DFT results

Q: What does DFT-PBEsol give for NaCl-type BaSe?
A: The volume is 35 Å³/atom.
In experiments on BaSe (Fm-3m), the volume is 35.94 Å³/atom (diffraction).

Task: estimate the GW (G0W0@PBE) result for scandium aluminum nitride (ScAlN2) (P4/mmm) (+3.6% uniaxial strain along [110]).
Answer: calculated smallest direct gap 1.755 eV

Q: What does DFT-r2SCAN give for gamma-ZrH (P42/mmc) (+2.25% shear strain between [001] and [100])?
A: The density of states within about 0.2 eV of the Fermi level is 0.443 states/eV per atom, the mean Fermi velocity is 3.429 10⁵ m/s, the Drude plasma energy (mean over directions) is 3.892 eV, the resistivity times mean free path, ρλ (mean over directions) is 14.25 10⁻¹⁶ Ω m², the energy relative to the unstrained cell is 1.308 meV/atom and the shear stress is 1.450 GPa.

Task: estimate the DFT-PBEsol result for α-Ta2C (P-3m1) (-2.4% biaxial strain in the (0001) plane).
Answer: lattice constant a 3.021 Å, lattice constant c 4.992 Å, density 15.74 g/cm³, mean distance to the nearest neighbour 2.157 Å, shortest distance from C to its first shell of neighbours 2.157 Å and longest distance from C to its first shell of neighbours 2.157 Å
Measurements on unstrained Ta2C (Mo2C type, P-3m1) find a density of 15.05 g/cm³ (x-ray). Measurements on unstrained Ta2C (Mo2C type, pseudohexagonal, P-3m1) find a = 3.104, c = 4.941 Å.

Q: What does DFT-PBEsol give for gallium antimonide (GaSb) (-3% uniaxial strain along [001])?
A: The volume is 28 Å³/atom.

Q: What does DFT (LDA) give for zinc-blende AlAs (F-43m) (-2% uniaxial strain along [111])?
A: The hole mass (harmonic mean over directions) is 0.246 m_e, the energy relative to the unstrained cell is 3.748 meV/atom and the uniaxial stress, positive in tension is -2.680 GPa.

Q: What does mBJ give for beta-NaN3?
A: The hole mass (harmonic mean over directions) is 2.908 m_e.

Q: What does PBE0@PBE give for beryllium zinc selenide (BeZnSe2) (R3m) (+1% biaxial strain in the (0001) plane)?
A: The calculated band gap is 4.1 eV.

Task: estimate the GW (G0W0@PBE) result for TiCoBi (F-43m).
Answer: calculated band gap 1.3 eV

Task: estimate the PET-OMat-S (machine-learned potential) result for Ti2NbCN2 (I4/mmm).
Answer: lowest optical phonon at the zone centre (negative if imaginary) 158.0 cm⁻¹

Task: estimate the DFT-r2SCAN result for Zr2TaHfN4 (P-6m2).
Answer: calculated band gap 0.0 eV

Q: What does DFT-PBEsol give for TaW2Nb (F-43m) (remark: doubtful)?
A: The resistivity at 300 K is 6 μΩ cm.

Task: estimate the PBE+D4 result for rubidium sodium bromide (Rb3NaBr4) (Pm-3m).
Answer: formation energy -1.9 eV/atom

Task: estimate the DFT-PBEsol result for Sr3Ga3Si2GeH3 (R3).
Answer: density 4.577 g/cm³, lattice constant a 7.216 Å, lattice constant c 14.57 Å, mean distance from Ge to its 3 nearest neighbours 2.493 Å and mean distance from Si to its 3 nearest neighbours 2.447 Å

Task: estimate the DFT-PBEsol result for Mg3Bi2 (C2/m).
Answer: volume 28 Å³/atom

Q: What does CHGNet 0.3.0 (machine-learned potential) give for hexagonal WC (remark: without LO-TO splitting)?
A: The highest zone-center phonon is 415 cm-1.

Q: What does DFT-PBEsol give for RuAgPt2 (P3m1)?
A: The lowest optical phonon at the zone centre (negative if imaginary) is 43.27 cm⁻¹, the resistivity from phonons at 300 K (in the basal plane) is 21.52 μΩ cm, the resistivity from phonons at 300 K (along c) is 34.08 μΩ cm, the electron-phonon coupling constant λ is 0.576 and the electrons' mean free path at 300 K is 3.882 nm.

Q: What does CHGNet 0.3.0 (machine-learned potential) give for β-AgI (remark: without LO-TO splitting)?
A: The highest zone-center phonon is 75 cm-1.
Experimentally, AgI (P63mc) has a highest zone-centre phonon of 112 cm⁻¹ (nanostructure, Raman scattering).

Q: What does DFT-r2SCAN give for rock-salt HfC (Fm-3m) (+3% uniaxial strain along [001])?
A: The lowest optical phonon at the zone centre (negative if imaginary) is 332.4 cm⁻¹, the resistivity from phonons at 300 K (in the basal plane) is 14.49 μΩ cm, the resistivity from phonons at 300 K (along c) is 17.93 μΩ cm, the electron-phonon coupling constant λ is 0.214 and the electrons' mean free path at 300 K is 21.23 nm.
Measurements on unstrained HfC (cubic, Fm-3m) find a resistivity of 40 μΩ cm (293 K). Measurements on unstrained HfC (rock salt, Fm-3m) find a resistivity of 45 μΩ cm.

Q: What does PET-OMat-S (machine-learned potential) give for Na2ClF (P4/mmm)?
A: The volume is 19 Å³/atom.

Task: estimate the DFT-PBE result for RuO2 (P42/mnm) (-1.5% biaxial strain in the (001) plane).
Answer: density of states within about 0.2 eV of the Fermi level 0.538 states/eV per atom, energy relative to the unstrained cell 5.942 meV/atom and mean in-plane stress, positive in tension -6.246 GPa

Q: What does DFT-r2SCAN give for intermetallic LiGa (Fd-3m)?
A: The Drude plasma energy (mean over directions) is 1.990 eV and the resistivity times mean free path, ρλ (mean over directions) is 77.42 10⁻¹⁶ Ω m².

Task: estimate the DFT-PBEsol result for HfNbCN (I41md).
Answer: calculated band gap 0.0 eV

Q: What does DFT (LDA) give for diamond cubic Si (Fd-3m)?
A: The calculated band gap is 0.5 eV.
In experiments on it, the band gap is 1.12 eV (adamantine, 300 K).

Task: estimate the DFT-r2SCAN result for rock-salt ScAs (Fm-3m) (+2% biaxial strain in the (001) plane).
Answer: resistivity times mean free path, ρλ (along c) 54.42 10⁻¹⁶ Ω m², energy relative to the unstrained cell 10.84 meV/atom and mean in-plane stress, positive in tension 4.018 GPa

Q: What does CHGNet 0.3.0 (machine-learned potential) give for LaCo2B2 (I4/mmm)?
A: The volume is 13 Å³/atom.

Task: estimate the PET-OMAD-S (machine-learned potential) result for palladium cadmium fluoride (PdCdF6) (R-3).
Answer: elastic constant C44 29.68 GPa, Poisson's ratio (Hill average) 0.260, longitudinal speed of sound in a polycrystal 3.145 km/s, transverse speed of sound in a polycrystal 1.791 km/s and elastic Debye temperature 247.7 K

Q: What does DFT (LDA) give for B11 ZrAg (P4/nmm)?
A: The volume is 19 Å³/atom.
As measured, it has a volume of 19.85 Å³/atom (diffraction).

Q: What does DFT-PBEsol give for vacancy-ordered double perovskite Cs2HfI6?
A: The Poisson's ratio (Hill average) is 0.267, the longitudinal speed of sound in a polycrystal is 1.902 km/s, the transverse speed of sound in a polycrystal is 1.073 km/s and the elastic Debye temperature is 101.8 K.

Task: estimate the PET-OMat-S (machine-learned potential) result for zinc-blende SiGe (at 0.5 GPa).
Answer: volume 22 Å³/atom

Q: What does rSCAN give for 3C-SiC (F-43m)?
A: The electron effective mass is 0.29 m_e.
In experiments on it, the electron mass is 0.31 m_e (zincblende).

Q: What does DFT-HSE06 give for strontium magnesium nitride (SrMg2N2) (P-3m1)?
A: The calculated band gap is 2.9 eV.